At the r2SCAN+U level, CsCuO in Cmcm, no. 63 shows an atomic volume of 26 Å^3/atom. In the lab, CsCuO (Cmcm) shows a volume of 25.60 Å³/atom (diffraction).
At the DFT-r2SCAN level, Rh₃CuAl₂ in P-3m1, no. 164 shows a net magnetic moment μ of 0.0 μB/atom.
At the DFT-r2SCAN level, Sc2Si2O7 in P21/c shows an enthalpy of formation of -3.4 eV per atom.
At the DFT-r2SCAN level, CaNi₂Sn in P6₃/mmc, no. 194 shows a net magnetic moment μ of 0.0 μB/atom.
At the AMSET without the carriers' screening of phonons (r2SCAN's bands fitted to HSE06's, with spin-orbit coupling) level, Be2C in Fm-3m shows an n-type carrier mobility at 300 K computed with AMSET of 2268 cm²/Vs, a maximum n-type power factor at 300 K (AMSET) of 34.9 μW/(cm K²), an AMSET-predicted Seebeck coefficient α at 300 K for 10¹⁹ cm⁻³ electron doping of -236 uV/K, a peak n-type ZT at 300 K with an assumed lattice thermal conductivity of 0.91, a second-best-axis μn at 300 K computed with AMSET of 2268 cm²/Vs and an inverse electron lifetime due to polar phonons in the impurity-free crystal at 300 K of 1.9 per ps.
At the DFT-r2SCAN level, the (10-11) surface of Mn5Si3-type Ti₅Si₃ shows a surface energy of 2.4 J/m^2.
At the r2SCAN+rVV10 level, SrTeO₄ in P2₁/c, no. 14 shows a ρ of 5.14 g/cm^3, an energy relative to competing phases of -92 meV/atom and a crystal binding energy relative to isolated atoms of 4.65 eV per atom.
According to DFT-r2SCAN, Mg₂GeO₄ in Imma, no. 74 has a maximum directional lattice thermal conductivity at 300 K from the Boltzmann transport equation with r2SCAN of 22.98 W m-1 K-1.
According to r2SCAN+rVV10, NbSeS in P-3m1 has an optical transmission window width above the lowest-energy plasmon of 0.54 eV, a width of the energy window where the principal components of Re ε differ in sign of 0.00 eV, a C*ab of 7, a L* of 64, a redness (a*) of 1 and a b* component in CIE L*a*b* color space of -7.
At the Boltzmann equation in r2SCAN, with Gd's mass set to 55.9 level, Gd₂ZrO₅ in Cmcm, no. 63 (temperature: 300, mass of: Gd, mass: 55.9) (remark: without scattering by spins) shows an orientation-averaged phonon thermal conductivity at 300 K from the Boltzmann transport equation using r²SCAN and a modified mass for one element of 9.46 W m-1 K-1, a lattice thermal conductivity along the most conductive direction at 300 K (BTE, r2SCAN, atomic mass of one element changed) of 11.09 W m-1 K-1, a r2SCAN BTE phonon thermal conductivity κph in the direction of poorest heat conduction at 300 K, with one element assigned a different mass of 7.18 W m-1 K-1, a κ_lat anisotropy ratio (max/min) at 300 K from the r2SCAN phonon BTE with mass substitution on a single element of 1.54, an isotopically pure average lattice thermal conductivity at 300 K (r2SCAN, BTE, one element's mass changed) of 9.50 W m-1 K-1 and a κph,a (300 K, r2SCAN BTE, modified mass for one atomic species) of 10.10 W m-1 K-1.
According to r2SCAN, harmonic, stannite-type Cu₂HgSnTe₄ has a highest phonon frequency calculated with r2SCAN of 189 cm⁻¹, a lowest cell-doubling phonon frequency (r2SCAN, negative if imaginary) of 28 cm⁻¹, a high-to-low edge ratio of the lowest-lying vibrational band gap at the r2SCAN level (1 if no gap opens) of 1, a single-axis r.m.s. atomic displacement √⟨u²⟩ of Sn at T = 0 K (r2SCAN meta-GGA) of 0.0403 angstrom, a tin phonon band centre ωav (r2SCAN) of 126 cm⁻¹ and a r²SCAN average force constant of tin of 135 N/m.
According to r2SCAN+rVV10, Tl₂GeTe₅ in P4/mbm, no. 127 has an enthalpy of formation of -0.2 eV per atom.
According to DFT-r2SCAN, the (11-20) surface of Mg₂Ni₃Zn in P6₃/mmc, no. 194 (NSP calculation) has a surface energy of 1.6 J/m^2.
According to r2SCANh, KNbS₅ in P2₁/c, no. 14 has an enthalpy of formation of -1.0 eV per atom.
At the r2SCAN+rVV10 level, BaCaPb in Pnma, no. 62 shows an atomic volume of 38 Å^3/atom.
According to DFT-r2SCAN, Co2Ni in Pnma has an enthalpy of formation of 0.0 eV per atom.
At the PBE0 level, Sr₂Hf₃O₈ in C2/m, no. 12 shows a calculated band gap of 6.7 eV.
According to DFT-r2SCAN, the (111) surface of YGa3 in Pm-3m has a surface energy of 0.9 J/m^2.
At the r2SCAN's bands fitted to HSE06's (with spin-orbit coupling) level, 2H β-GaSe shows a bandgap of the input band structure (HSE06 with SOC) of 1.72 eV.
According to Boltzmann equation in r2SCAN+rVV10, with Cd's mass set to 24.3, MgCdSn₂P₄ in I-4, no. 82 (temperature: 300, mass of: Cd, mass: 24.3) has a wave-like tunneling fraction of the lattice thermal conductivity at 300 K from the Boltzmann transport equation in r2SCAN with the mass of one element altered of 0.51 %, a r2SCAN BTE 4ph share of heat-carrying phonon scattering at T = 300 K with mass substitution on one element of 10.2 %, a phonon mean free path at 50% cumulative lattice thermal conductivity at 300 K (BTE, r2SCAN, one element's mass changed) of 281.9 nm, a κph,a (300 K, r2SCAN BTE, modified mass for one atomic species) of 17.56 W m-1 K-1, a phonon thermal conductivity along the b axis at T = 300 K from r²SCAN Boltzmann transport calculations with the mass of one atomic species modified of 17.56 W m-1 K-1 and a κL along c at 300 K (r2SCAN BTE, mass of one atomic species changed) of 18.69 W m-1 K-1.
According to Boltzmann equation in r2SCAN+rVV10, Bi₃InTe₆ in R3m, no. 160 has a proportion of κL due to wave-like phonon tunnelling at 300 K (Boltzmann equation, r2SCAN) of 17.56 %, an average phonon linewidth-to-frequency ratio at 300 K from the Boltzmann transport equation with r2SCAN of 4.64 % and a mean κ_lat at T = 300 K obtained by solving the phonon Boltzmann equation with r2SCAN force constants of 0.75 W m-1 K-1.
At the B3LYP level, BaMgO₂ in P3₁21, no. 152 shows a calculated band gap of 5.1 eV.
At the DFT-HSE06 level, CuInSeS in I2₁2₁2₁, no. 24 shows a κ_lat (a axis, 300 K, HSE06 BTE) of 5.86 W m-1 K-1, a lattice thermal conductivity along the b axis at 300 K from the Boltzmann transport equation with HSE06 of 5.49 W m-1 K-1, a lattice part of the thermal conductivity parallel to c at 300 K (Boltzmann transport theory, HSE06 hybrid DFT) of 5.61 W m-1 K-1, a cutoff MFP giving half of the total lattice thermal conductivity at 300 K by the BTE with the HSE06 hybrid functional of 203.3 nm, an average isotopically pure lattice thermal conductivity at 300 K (BTE, HSE06) of 5.68 W m-1 K-1 and a four-phonon scattering fraction for heat-carrying phonons at 300 K (BTE, HSE06) of 16.7 %.
According to strained cells' stresses (r2SCAN), CuPt-ordered GaAlAs₂ has a longitudinal modulus used as AMSET input of 136 GPa.
According to r2SCAN+D4, for the best-conducting or the mean polarisation, Sc₄SbTe₃ in I4/mmm, no. 139 (remark: above a zero of ε1 at 1.47 eV that is too damped to count) has a lowest plasmon excitation energy (polarization-averaged or polarized along the best-conducting direction) of 16.47 eV.
At the DFT-HSE06 level, CdGa₂SnAs₄ in I-42m, no. 121 shows a calculated direct band gap of 0.63 eV.
At the DD-RSH-CAM with spin-orbit coupling level, BaGeTeO₆ in P312, no. 149 shows a calculated DD-RSH-CAM minimum direct gap minus fundamental gap of 0.15 eV.
At the strained cells' levels (r2SCAN, without spin-orbit coupling) level, Mg3Te2Se in Cmc21 (temperature: 600, bands: hse06, carriers: holes, doping: 19) shows a deformation potential E_def of the valence band of 2.3 eV.
At the DFT-r2SCAN level, the (010) surface of Sc2SiO5 in P-1 shows a surface energy of 1.1 J/m^2.
According to r2SCAN+U with independent particles and r2SCAN+U's gap, where absorption reaches 1 per μm, HfVO4 in C2/m (remark: by direct transitions alone, 0.11 eV above the indirect gap) has a photon energy at α = 1 × 10⁴ cm⁻¹ of 1.54 eV.
According to DFT-HSE06, Mg3HgO4 in Pmn21 has a calculated direct band gap of 2.72 eV, a ρ of 5.37 g/cm^3 and an energy relative to competing phases of 109 meV/atom.
At the r2SCAN+rVV10 level, kyawthuite (BiSbO₄) in C2/c, no. 15 shows a bulk modulus K of 111 GPa.